Computed values

1T-TiS$_2$ | r²SCAN+D3(BJ) | mass density: 3.254 g/cm3 | average nearest-neighbor distance: 2.415 Å | unit-cell parameter a: 3.403 Å | c-axis length: 5.697 Å | avg. distance from Ti to its 6 NNs: 2.415 Å; vs measured: density 3.22 g/cm³ (293 K), a = 3.411 Å (powder X-ray diffraction)
Hf$_2$Ga intermetallic in I4/mcm, no. 140 | DFT-r2SCAN (remark: doubtful: two programs disagree under PBEsol) | mass density: 12.13 g/cm3
YScTi$_4$Co$_2$ intermetallic in Pm, no. 6, 1/1 superlattice | DFT-r2SCAN | mass density: 5.159 g/cm3 | average nearest-neighbor distance: 2.477 Å | unit-cell parameter a: 5.974 Å | b lattice parameter: 3.134 Å | c-axis length: 7.755 Å | conventional unit cell angle β: 100.7 °
CuHg2GaSe2S2 in Cm, 2 + 2 superlattice | DFT-r2SCAN | mass density: 6.609 g/cm3 | average nearest-neighbor distance: 2.401 Å | unit-cell parameter a: 11.74 Å | b lattice parameter: 8.040 Å | c-axis length: 8.057 Å | conventional unit cell angle β: 90.04 °
LaYCd6 in P4/nmm, 2 + 2 superlattice | DFT-PBEsol | mass density: 8.163 g/cm3 | average nearest-neighbor distance: 3.074 Å | unit-cell parameter a: 5.057 Å | c-axis length: 14.36 Å | avg. distance from Y to its 8 NNs: 3.063 Å | avg. distance from La to its 8 NNs: 3.139 Å
ordered Ta$_{0.5}$Nb$_{0.5}$Mo$_3$ in P4/mmm, no. 123, 2/2 superlattice | DFT-r2SCAN | mass density: 10.90 g/cm3 | average nearest-neighbor distance: 2.757 Å | unit-cell parameter a: 4.505 Å | c-axis length: 12.75 Å | avg. distance from Nb to its 8 NNs: 2.758 Å | avg. distance from Ta to its 8 NNs: 2.760 Å
ordered Ru$_2$Si$_{0.5}$Ge$_{0.5}$ in P2$_1$/c, no. 14, 2/2 superlattice | DFT-r2SCAN | mass density: 10.46 g/cm3 | average nearest-neighbor distance: 2.444 Å | unit-cell parameter a: 8.106 Å | b lattice parameter: 7.463 Å | c-axis length: 5.303 Å | conventional unit cell angle β: 90.00 °
ZrWSe$_4$ (zirconium tungsten selenide) in Cm, no. 8 | r²SCAN+D3(BJ) | mass density: 7.253 g/cm3 | average nearest-neighbor distance: 2.572 Å | unit-cell parameter a: 13.05 Å | b lattice parameter: 3.454 Å | c-axis length: 6.092 Å | conventional unit cell angle β: 99.96 °
WBC in P2/c, no. 13, 2/2 superlattice | DFT-r2SCAN | mass density: 12.74 g/cm3 | average nearest-neighbor distance: 1.849 Å | unit-cell parameter a: 4.250 Å | b lattice parameter: 5.642 Å | c-axis length: 4.844 Å | conventional unit cell angle β: 112.0 °
Ga$_4$In$_2$AuCuLa$_2$ in Pmm2, no. 25, 2/2 superlattice | DFT-r2SCAN | mass density: 8.119 g/cm3 | average nearest-neighbor distance: 2.673 Å | unit-cell parameter a: 4.356 Å | b lattice parameter: 4.435 Å | c-axis length: 22.17 Å | avg. distance from Cu to its 5 NNs: 2.517 Å
ordered TiWS$_{2.5}$Se$_{1.5}$ in Cm, no. 8 | r²SCAN+D3(BJ) | mass density: 6.167 g/cm3 | average nearest-neighbor distance: 2.433 Å | unit-cell parameter a: 24.64 Å | b lattice parameter: 3.272 Å | c-axis length: 5.761 Å | conventional unit cell angle β: 93.76 °
ZnBaSbF in P4/nmm, no. 129 | DFT-r2SCAN | mass density: 5.897 g/cm3 | average nearest-neighbor distance: 2.705 Å | unit-cell parameter a: 4.447 Å | c-axis length: 9.780 Å | avg. distance from Ba to its 4 NNs: 2.659 Å; vs measured: a = 4.438 Å (powder)
PdPtSi (palladium platinum silicide) in P4/nmm, no. 129 | DFT-r2SCAN | mass density: 12.12 g/cm3 | average nearest-neighbor distance: 2.343 Å | unit-cell parameter a: 3.814 Å | c-axis length: 6.206 Å | avg. distance from Pt to its 8 NNs: 2.579 Å
Fe$_2$Ni$_5$Pd$_5$ intermetallic in Pmma, no. 51, 2/2 superlattice | DFT-r2SCAN | mass density: 10.17 g/cm3 | average nearest-neighbor distance: 2.495 Å | unit-cell parameter a: 11.18 Å | b lattice parameter: 3.761 Å | c-axis length: 7.281 Å | avg. distance from Ni to its 12 NNs: 2.570 Å
ordered K$_{0.5}$Rb$_{0.5}$CuC$_2$ in P4/mmm, no. 123, 2/2 superlattice | DFT-HSE06 | mass density: 2.540 g/cm3 | average nearest-neighbor distance: 1.886 Å | unit-cell parameter a: 4.446 Å | c-axis length: 19.82 Å | avg. distance from Rb to its 8 NNs: 3.205 Å | avg. distance from K to its 8 NNs: 3.205 Å
antiperovskite Y$_3$AlC | DFT-r2SCAN | mass density: 4.348 g/cm3 | average nearest-neighbor distance: 2.646 Å | unit-cell parameter a: 4.888 Å | avg. distance from Al to its 12 NNs: 3.456 Å; vs measured: a = 4.89 Å (perovskite)
ordered CoAl$_{0.5}$Ga$_{0.5}$Ge in Pmc2$_1$, no. 26, 1/1 superlattice | DFT-r2SCAN | mass density: 6.989 g/cm3 | average nearest-neighbor distance: 2.372 Å | unit-cell parameter a: 3.948 Å | b lattice parameter: 5.589 Å | c-axis length: 7.750 Å | avg. distance from Ga to its 10 NNs: 2.652 Å
SnSeS in P$\bar{3}$m1, no. 164, 4/4 superlattice | HSE06+D3 | mass density: 5.086 g/cm3 | average nearest-neighbor distance: 2.628 Å | unit-cell parameter a: 3.730 Å | c-axis length: 24.90 Å | avg. distance from Se to its 3 NNs: 2.677 Å | avg. distance from S to its 3 NNs: 2.580 Å
Sr2GaNbO6 in Fm-3m | DFT-HSE06 | mass density: 5.879 g/cm3 | average nearest-neighbor distance: 2.131 Å | unit-cell parameter a: 7.885 Å | avg. distance from Sr to its 12 NNs: 2.788 Å
TiZrTa2Ge2 in I4mm | DFT-r2SCAN | mass density: 9.987 g/cm3 | average nearest-neighbor distance: 2.723 Å | unit-cell parameter a: 3.838 Å | c-axis length: 14.59 Å | avg. distance from Ti to its 5 NNs: 2.761 Å
TiSeS in P$\bar{4}$m2, no. 115, 2/2 superlattice | DFT-r2SCAN | mass density: 4.165 g/cm3 | average nearest-neighbor distance: 2.448 Å | unit-cell parameter a: 7.105 Å | c-axis length: 10.04 Å | avg. distance from S to its 3 NNs: 2.434 Å | avg. distance from Se to its 3 NNs: 2.556 Å
Sr$_2$AgPdAu$_8$ intermetallic in P$\bar{6}$m2, no. 187, 2/2 superlattice | DFT-r2SCAN | mass density: 12.95 g/cm3 | average nearest-neighbor distance: 2.875 Å
Mg4La6GaSn in Cmmm, 1 + 1 superlattice | DFT-PBEsol | mass density: 5.353 g/cm3 | average nearest-neighbor distance: 3.282 Å | unit-cell parameter a: 5.451 Å | b lattice parameter: 16.45 Å | c-axis length: 7.744 Å | avg. distance from Sn to its 12 NNs: 3.529 Å
Ni$_2$ZrSiGe in P4/mmm, no. 123, 2/2 superlattice | DFT-r2SCAN | mass density: 7.284 g/cm3 | average nearest-neighbor distance: 2.396 Å | unit-cell parameter a: 3.791 Å | c-axis length: 9.814 Å | avg. distance from Si to its 5 NNs: 2.262 Å | avg. distance from Ge to its 5 NNs: 2.336 Å